DFT results

Ge4SSeSn4Te6 (space group P-1), biaxially strained by -1.2% in the (001) plane
functional: DFT-PBEsol
total energy per atom referenced to zero strain: 2.768 meV per atom
average in-plane stress (tensile positive): -1.234 GPa

In3SSe2 (space group P3m1)
functional: r2SCAN+D3(BJ)
average electron effective mass: 0.14 m₀

Al2BaBi2O7 (space group R32), uniaxial strain ε = -2% along [0001]
functional: hybrid DFT (HSE06)
lattice parameter along the a axis: 5.543 Å
unit-cell parameter c: 23.78 Å
density ρ: 5.678 g cm⁻³
mean NN distance: 1.886 Å
shortest bond length from Al to its first coordination sphere: 1.731 Å
maximum distance from Al to its first-shell neighbors: 1.764 Å

CsNa2P (space group Fm-3m)
functional: PBEsol+D3
lowest Γ-point phonon frequency excluding acoustic modes (imaginary reported as negative): 83.90 cm⁻¹

Hf4Ni5Y (space group P4/mmm)
functional: DFT-PBEsol
remark: doubtful: two programs disagree under PBEsol
R at 589 nm: 45.80 %
refractive index n (λ = 589 nm): 2.592
k (589 nm): 2.495
k (193 nm): 2.419

Ba4Bi2S (space group I4/mmm), under 3 GPa pressure
functional: hybrid DFT (HSE06)
volume change: -8.323 %

Mo2IrO6 (space group P-3m1)
functional: hybrid DFT (HSE06)
remark: not the ground state
net magnetization: 0.43 Bohr magnetons per atom

BaIn2O4 (space group R-3m), [1-100], [11-20] shear strain component = +3.6%
functional: HSE06+D3
calculated Eg (direct): 2.702 eV
total energy per atom referenced to zero strain: 1.342 meV per atom
tangential stress: 0.704 GPa
expt.: unstrained BaIn2O4 (monoclinic, P21/c): band gap 2.8 eV (powder, diffuse reflectance)